Formula, Space group, Method, Mean atomic volume [Å³ per atom], observed
CeGdZn2As2O2, P4mm, r2SCAN meta-GGA, 18, -
Ca5Ga2Si, I4/mcm, r2SCAN meta-GGA, 28, -
Zr3Ru, Immm, r2SCAN meta-GGA, 20, -
Rb2Cr2UTe6, C2/m, r2SCAN+rVV10, 35, -
CaNiPt2, R-3m, r2SCAN meta-GGA, 17, -
MnFe2GaN, C2/m, r2SCAN meta-GGA, 12, -
CeV2F8, C2/m, r2SCAN+U, 14, -
Ta2Ni3Ir3, Pmmm, r2SCAN meta-GGA, 14, -
ZnPtF6, P-31c, r2SCAN meta-GGA, 12, ZnPtF6 (R-3): volume = 12.37 Å³/atom (diffraction)
KAlVBr6, P-31c, r2SCAN+U+rVV10, 30, -
Rb2Cd2Te2Se, C2/m, r2SCAN+rVV10, 36, -
Ba4AgGa, P4/mmm, r2SCAN+rVV10, 43, -
C4H16Mn2N2O14P2, P21/c, r2SCAN+U+rVV10, 9, -
Ba2Ni4Ga3Si, P-4m2, r2SCAN meta-GGA, 20, -
Hf3GeP2, Immm, r2SCAN meta-GGA, 18, -
ScSn2, Cmmm, r2SCAN meta-GGA, 24, -